In2GaAlO6 (space group P-6m2) by HSE06 hybrid DFT → computed Eg^dir 3.513 eV
ordered Hf1.5Ti1.5N2 (space group R32, No. 155) by r2SCAN meta-GGA → a 5.387 angstrom, cell parameter along the c axis 14.92 angstrom, crystallographic density Dx 9.763 g/cm³, mean nearest-neighbour distance 2.150 angstrom, minimum first-shell distance around Hf 2.184 angstrom, longest Hf–neighbour distance in the first coordination sphere 2.243 angstrom
HgSn2 (space group Fm-3m, No. 225) by MACE-MPA-0 (machine-learned potential) → E_form 0.14 eV/atom
CaAl2ZrO6 (space group R32, No. 155), at 3 GPa by DFT (PBE) → hole effective mass (harmonic mean over directions) 0.979 m_e
lithium vanadium pyrophosphate (LiVP2O7) (space group P21, No. 4) by PBE+U → atomic volume 12.4 A^3/atom
CsRbAgInCl6 (space group F-43m, No. 216) by DFT (PBE) (remark: doubtful: it includes the strain energy of another functional's geometry) → E_form -1.40 eV/atom
TaW2N3 (space group C2/m, No. 12), at 7.5 GPa by DFT-LDA → N(E) within ~0.4 eV of EF 0.520 states/eV per atom
Ga5As4Sb (space group Cm) by DFT (PBEsol) → minimum first-shell distance around Sb 2.594 angstrom, longest Sb–neighbour distance in the first coordination sphere 2.627 angstrom
Ti4MoN5 (space group R-3m, No. 166), -1.5% uniaxial strain along [0001] by PET-OMAD-S (machine-learned potential) → atomic volume 9.3 A^3/atom
tetragonal hafnium oxide by DFT (PBEsol) (remark: doubtful) → signed birefringence (nε − nω) -0.105
ordered Mg0.25Cd0.25Zn0.5O (space group P3m1, No. 156), +2% biaxial strain in the (11-20) plane, other dimensions held by DFT (PBE) → effective mass of electrons 0.17 m_e
HfSn2SiO8 (space group Pmmm, No. 47), -1% biaxial strain in the (001) plane by r2SCAN meta-GGA → atomic volume 11.0 A^3/atom
ZnCuSi (space group P-62m, No. 189) by DFT (PBEsol) → softest optical mode frequency at q = 0 (negative if unstable) -26.03 cm^-1
hexagonal diamond silicon (space group P63/mmc, No. 194), +3.6% biaxial strain in the (0001) plane by r2SCAN meta-GGA → softest optical mode frequency at q = 0 (negative if unstable) 109.3 cm^-1
tetragonal platinum(II) sulfide, -1% biaxial strain in the (001) plane by DFT (PBEsol) → strain perpendicular to the (001) plane 0.866 %
Rb2WCl3I3 (space group R3m, No. 160) by DFT (PBEsol) → crystallographic density Dx 4.560 g/cm³, mean nearest-neighbour distance 2.761 angstrom, a 7.696 angstrom, cell parameter along the c axis 17.93 angstrom, average distance from the W site to its 3 nearest neighbors 2.365 angstrom
VSe (space group Cmcm) by RPBE → magnetic moment 0.00 μB per atom
InBN2 (space group R32, No. 155), at 12 GPa by r²SCAN+rVV10 → N(E) within ~0.4 eV of EF 0.102 states/eV per atom
platinum (Pt) (space group Im-3m, No. 229) by DFT (PBE) → atomic volume 15.8 A^3/atom [experiment: Pt (Fm-3m): volume 15.08 Å³/atom (diffraction)]
GeSb2Se2Te2 (space group R3m) by DFT-LDA (remark: doubtful: the gap is so narrow that the bands may be crossed or inverted) → computed Eg^dir 0.076 eV
ZrGe2SiO8 (space group Pmmm, No. 47) by DFT (PBE) → a 2.937 angstrom, unit-cell edge length b 6.486 angstrom, cell parameter along the c axis 6.492 angstrom, crystallographic density Dx 5.270 g/cm³, mean nearest-neighbour distance 1.896 angstrom
CuGaW2O8 (space group P2, No. 3), -3% uniaxial strain along [100] by DFT (PBE) → longest O–neighbour distance in the first coordination sphere 2.229 angstrom, average Poisson strain 0.909 %
Ba2CuTe3 (space group P-6) by SevenNet-0 (machine-learned potential) → atomic volume 48.0 A^3/atom
WZ gallium arsenide by DFT (PBE) → computed Eg^dir 0.156 eV [experiment: GaAs (F-43m): band gap 1.4 eV (300 K)]
vacancy-ordered double perovskite Cs2PdI6 by DFT (PBE) → atomic volume 45.2 A^3/atom
hcp Sc (space group P63/mmc) by DFT (PBE) → N(E) within ~0.2 eV of EF 2.005 states/eV per atom, ⟨vF⟩ 2.318 10⁵ m/s, directionally averaged bare plasma frequency 3.771 eV, Drude plasma frequency for light polarized in the basal plane 3.090 eV, ħω_p,c 4.855 eV, orientation-averaged ρλ product 9.019 10⁻¹⁶ Ω m²
Ta2MoCN2 (space group Amm2, No. 38) by DFT (PBE) → atomic volume 11.5 A^3/atom
WZ indium arsenide, at 2 GPa by GFN1-xTB (tight binding) → atomic volume 27.2 A^3/atom [experiment: InAs (F-43m) at ambient pressure: volume 27.79 Å³/atom (diffraction)]
VFeN2 (space group P-4m2), -3% uniaxial strain along [100], other dimensions held by DFT (PBEsol) (remark: doubtful) → energy relative to the unstrained structure 10.21 meV atom⁻¹
TiNb2TaC4 (space group P2/m, No. 10), +3.6% uniaxial strain along [010] by DFT (PBEsol) (remark: without LO-TO splitting) → highest Γ-point phonon frequency 719 cm^-1
SnSi4C5 (space group R3m) by DFT (PBE) → a 3.194 angstrom, cell parameter along the c axis 39.41 angstrom, crystallographic density Dx 4.165 g/cm³, mean nearest-neighbour distance 1.910 angstrom, minimum first-shell distance around C 1.850 angstrom, longest C–neighbour distance in the first coordination sphere 2.065 angstrom
ordered Co3P0.5As1.5 (space group Cmc21, No. 36) by DFT (PBE) → atomic volume 12.3 A^3/atom